MS2 predicts that cadmium incorporated on the gold sublattice (Cd_Au) (site 2 of 2) in MgAu6Ag (P-6m2) (1 in 18) (remark: doubtful) has an electronic density of states near the Fermi level (within about 0.4 eV) of 0.323 states/eV per atom. DFT-HSE06 gives a neutral sulfur vacancy defect (Vac_S) (site 2 of 2) in SnSTe (R3m) (24-atom cell, from the pure elements) (remark: doubtful: it includes the strain energy of another functional's geometry) a defect formation energy of 1.1 eV. DFT-HSE06 predicts that Co3PdNi2 (P4/mmm) has an electronic density of states near the Fermi level (within about 0.2 eV) of 0.511 states/eV per atom, a spin polarisation near the Fermi level of -57.44 % and a maximum local spin moment of 2.210 Bohr magnetons. DFT-HSE06 predicts that GdS2 (P21/c) has a calculated band gap of 0.6 eV. rev-vdW-DF2 gives a sheet of GeI2 (P63mc) (4 layers) a harmonic average of the effective mass of holes over crystal directions of 1.494 m_0. DFT-r2SCAN predicts that the YFe6Si6(10-11) surface (P6/mmm) (11.1 Å film) has a magnetic moment of 1.0 μB per atom. DFT-PBEsol predicts that RhCo2Ni2Al5 (P4/mmm) has a ΔEf of -0.7 eV atom⁻¹. DFT-r2SCAN predicts that LaYO3 (C2/m) has an isotropic aggregate VS of 2.765 km/s and a θD^el of 374.1 K. DFT-r2SCAN gives a neutral As vacancy in Ga3AlP2As2 (Fmm2) (32-atom cell) a mean outward displacement of first-shell atoms from the defect site of -0.135 Å and a greatest distance moved by any host atom of 0.540 Å. HSE12s gives the VRh3(311) surface (Pm-3m) (4.5 Å film) an electronic density of states near the Fermi level (within about 0.2 eV) of 0.459 states/eV per atom. DFT (LDA) predicts that SrW2O6 (C2/m) (remark: doubtful: it includes the strain energy of another functional's geometry) has a ΔEf of -2.7 eV atom⁻¹. LAK predicts that aluminum incorporated on the silicon sublattice (Al_Si) in Li2SiO3 (Cmc21) (1 in 6) (remark: doubtful: it includes the strain energy of another functional's geometry) has a substitution energy of 2.6 eV. DFT-HSE06 predicts that the PaO2(110) surface (Fm-3m) (3.8 Å film) has an electronic density of states near the Fermi level (within about 0.2 eV) of 0.655 states/eV per atom. DFT-PBEsol predicts that a (001)-oriented film of HfCrP (about 8 Å thick) has a lattice parameter a of 3.578 Å, a lattice parameter b of 6.301 Å, an average distance from each atom to its closest neighbor of 2.454 Å and a thickness excluding van der Waals radii of 6.089 Å. DFT-HSE06 predicts that a neutral La vacancy in LaCuO3 (P21/c) (40-atom cell) (remark: doubtful: the cell isn't fully relaxed) has a calculated largest gap near EF of 1.520 eV, a calculated energy gap between occupied and unoccupied states of 1.520 eV, a M_tot per cell of 3 Bohr magnetons and a maximum local spin moment of 0.804 Bohr magnetons. DFT-r2SCAN predicts that the Zr2MoAu(110) surface (P4/mmm) (9.6 Å film) has an average distance from each atom to its closest neighbor of 2.791 Å, a vertical distance between the film's topmost and bottommost nuclei of 7.122 Å and a shortest interatomic contact of 2.719 Å. HSEsol+SOC predicts that the CaPt3P(100) surface (I4mm) (4.0 Å film) has a calculated band gap of 0.0 eV. When bulk CaPt3P (antiperovskite-based tetragonal, P4/nmm) is measured, the band gap is 0 eV (a metal, no gap). DFT-r2SCAN gives the neutral oxygen self-interstitial (O_i) in RaAlO6I (P312) (27-atom cell, from the pure elements) (remark: doubtful: the cell's symmetry or starting geometry may have kept it from a lower structure) a defect formation energy of 2.8 eV. DFT-r2SCAN predicts that gold incorporated on the palladium sublattice (Au_Pd) (next to 4 Cu, 4 Mg and 6 Pd) in Mg4Pd5Cu (P4/mmm) (1 in 20) has a lattice parameter a of 3.176 Å, a cell length c of 15.06 Å, a mean distance between the dopant and its 14 nearest neighbours of 2.865 Å and a per-atom volume change ΔV/V0 of 0.514 %. DFT-HSE06 gives the U2Ru2Sn(100) surface (P4/mbm) (3.7 Å film) an electronic density of states near the Fermi level (within about 0.2 eV) of 0.754 states/eV per atom. r2SCAN+D3(BJ)+SOC gives a neutral tantalum vacancy defect (Vac_Ta) in TaNb2Si2 (P4/mbm) (30-atom cell, from the pure elements) a defect formation energy of 2.5 eV. optB88-vdW predicts that Ti4NbCN4 (R-3m) has an electronic density of states near the Fermi level (within about 0.4 eV) of 0.406 states/eV per atom. DFT-HSE06 predicts that the CuS2(10-10) surface (R-3m) (8.4 Å film) has a calculated band gap of 0.0 eV. Measurements on bulk CuS2 (Pa-3) find a band gap of 0 eV (a metal, no gap). DFT-r2SCAN predicts that a neutral gallium antisite on the copper site (Ga_Cu) in Hf2FeIr2CuGa2 (P-4m2) (32-atom cell, from the pure elements) has a defect formation energy of 0.4 eV.